Calculated properties

ZrSnPt2S8 [C2/m]; GFN1-xTB (tight binding) (remark: without LO-TO splitting); highest optical phonon frequency at Γ: 367 cm-1
NbW3S7Se [Pm], +1.5% uniaxial strain along [010]; LAK (remark: doubtful); DOS near EF (about ±0.4 eV): 0.213 states/eV per atom
ordered Mg0.5Zn0.5S0.5Se0.5 [P3m1], -1.5% biaxial strain in the (0001) plane; DFT-PBEsol; hole conductivity effective mass (directional harmonic mean): 0.499 m0
Cd2FeSiO5 [P4/nmm]; DFT-r2SCAN; highest spin magnetic moment among all atomic sites: 3.670 μ_B
cubic CaRuO3 [Pm-3m], on the lattice of SrRuO3; DFT-PBE; DOS near EF (about ±0.2 eV): 0.359 states/eV per atom; spin polarization P close to the Fermi level: -20.62 %; highest spin magnetic moment among all atomic sites: 1.156 μ_B
CdHgSnS4 [I-4]; PBE+D3(BJ) (remark: doubtful: it includes the strain energy of another functional's geometry); formation energy from the elements: -0.47 eV/atom
beta-titanium(III) bromide [P6_3/mcm]; DFT (LDA); net magnetic moment μ: 0.04 μB/atom
ordered In0.75Ga0.25N [Pm], +2.4% shear strain between [010] and [100]; PBEsol0; computed energy band gap: 1.68 eV
ordered Hf0.5Zr0.5O2 [I4_1/a], +4.5% biaxial strain in the (001) plane, other dimensions held; DFT-r2SCAN; computed smallest direct gap: 4.124 eV
Ga2InN3 [P-3m1], on the lattice of Sc2InN3; DFT-PBE; mean nearest-neighbor separation: 2.276 Å; average of the 6 shortest interatomic distances from the Ga site: 2.254 Å
KMgSb [P4/nmm], -4.5% biaxial strain in the (110) plane; r2SCAN+D4; computed smallest direct gap: 1.639 eV
ordered HgS0.875Se0.125 [P3m1]; DFT-PBEsol; volume: 26.0 Å³/atom
gallium(III) antimonide, sheet; PBE+D3(BJ) (remark: doubtful); DOS near EF (about ±0.2 eV): 0.214 states/eV per atom
Ga2AlAs3 [Imm2], -1.6% uniaxial strain along [010]; PET-OMat-S (machine-learned potential); energy relative to the unstrained structure: 2.022 meV atom⁻¹; σ_uniaxial (tensile > 0): -1.710 GPa
Ruddlesden–Popper Sr3Ir2O7 [Ccce], +2% uniaxial strain along [100]; DFT-r2SCAN; longest O–neighbour distance in the first coordination sphere: 2.027 Å; average transverse strain: -0.688 %
AgIO3 [P63]; DFT-PBEsol; volume: 16.2 Å³/atom [experiment: AgIO3 (Pca21): volume = 15.94 Å³/atom (diffraction)]
CsMnSe2O8 [C2]; DFT-r2SCAN; net magnetic moment μ: 0.00 μB/atom
Ga3N2As [I-4m2], -3% biaxial strain in the (100) plane; PET-OMAD-S (machine-learned potential); energy relative to the unstrained structure: 13.94 meV atom⁻¹; average in-plane stress (tensile positive): -5.335 GPa
CoPdSi2 [P2_1]; DFT-PBE; shortest Co nearest-neighbour distance: 2.364 Å; longest Co–neighbour distance in the first coordination sphere: 2.903 Å
CuAu-ordered Ga0.5Al0.5N [P-4m2]; GW (G0W0 from PBEsol); computed energy band gap: 4.10 eV
ordered In0.5Al0.5P0.5Sb0.5 [Pmm2], -2% uniaxial strain along [001]; DFT (LDA); volume: 26.1 Å³/atom
ordered ZnSe0.5Te0.5 [P3m1], -3.6% uniaxial strain along [0001], other dimensions held; GLLB-SC; hole conductivity effective mass (directional harmonic mean): 0.305 m0
ordered LiTa0.5Nb0.5O3 [R-3]; DFT-PBE; effective mass of electrons: 0.63 m0
Zr2S3Te [P3m1], +1.5% biaxial strain in the (0001) plane; PBE+D3(BJ); strain perpendicular to the (0001) plane: -1.203 %
Ca2FeH6 [Fm-3m]; MACE-MPA-0 (machine-learned potential); volume: 9.4 Å³/atom
SnSTe [P-6m2]; r2SCAN+rVV10; DOS near EF (about ±0.2 eV): 0.388 states/eV per atom
orthorhombic zinc silicon nitride [Pna2_1], +1% biaxial strain in the (001) plane, other dimensions held; DFT-PBEsol; computed energy band gap: 3.22 eV
elemental thallium [P6_3/mmc]; PW91; computed energy band gap: 0.00 eV [experiment: band gap = 0 eV (a metal, no gap)]
InGaSTe [Pm], +2.4% biaxial strain in the (001) plane; AM05; volume: 30.5 Å³/atom
ordered GaP0.2As0.8 [I-4], +0.75% biaxial strain in the (001) plane; mBJ; computed energy band gap: 1.39 eV [experiment: unstrained GaP0.2As0.8 (alloy, F-43m): band gap = 1.65 eV (300 K, direct, electroreflectance)]
MoOS [P4/nmm]; DFT-r2SCAN (remark: doubtful: it relaxed to a cell whose proportions differ from the given one's by over 8%); DOS near EF (about ±0.2 eV): 0.513 states/eV per atom
Ga2AlP2N [P3m1]; DFT (LDA); computed energy band gap: 0.00 eV